Computed values

Al1 In1 Sb2 (P-4m2), pressure: 4 GPa by DFT-PBE -> volume 30.8 Å³ per atom
Nb1 P1 Zr1 (Pnma), biaxially strained by -1.2% in the (001) plane by DFT-PBEsol -> volume 16.3 Å³ per atom [experiment: unstrained Nb1 P1 Zr1 (Pnma): volume = 17.08 Å³/atom (diffraction)]
Co5Ni3SiGe3 (P3m1) by PET-OMat-S (machine-learned potential) -> volume 11.5 Å³ per atom
Ge9Si (R3m) by DFT-PBEsol -> volume 22.5 Å³ per atom
Ga1 N2 Y1 (R-3m) by DFT-PBE -> volume 12.2 Å³ per atom
Hf4W3 (Imm2) by DFT-PBE -> volume 19.4 Å³ per atom
Ce1 O3 Sr1 (P3m1), biaxially strained by -1% in the (0001) plane by PBEsol+U -> volume 14.9 Å³ per atom
As1 In4 P3 (P-43m) by DFT (LDA) -> volume 25.3 Å³ per atom
Al1 N3 Nb2 (P-6m2) by DFT-PBEsol -> volume 9.9 Å³ per atom
Al4 P1 Sb3 (Cmmm) by PET-OMat-S (machine-learned potential) (remark: doubtful: it relaxed to a cell whose proportions differ from the given one's by over 8%) -> volume 20.7 Å³ per atom
GeSb2Se4 (I-4m2), at 1 GPa by DFT-PBEsol -> volume 25.0 Å³ per atom
cubic GaAs, uniaxial strain ε = -1.5% along [111] by PET-OMAD-S (machine-learned potential) -> volume 22.5 Å³ per atom [experiment: unstrained GaAs (F-43m): volume = 22.59 Å³/atom (diffraction)]
Ge2 Ir1 Pd1 (P2_1) by DFT-PBEsol -> volume 14.8 Å³ per atom
SnSi3Ge4 (P-43m), +1% biaxial strain in the (001) plane by DFT-PBEsol -> volume 23.1 Å³ per atom
Hf2Ti2C3N (R-3m), +2% biaxial strain in the (0001) plane by RPBE -> volume 11.8 Å³ per atom
wurtzite AlN (P6_3mc) by DFT-PBEsol -> volume 10.5 Å³ per atom [experiment: volume = 10.43 Å³/atom (diffraction)]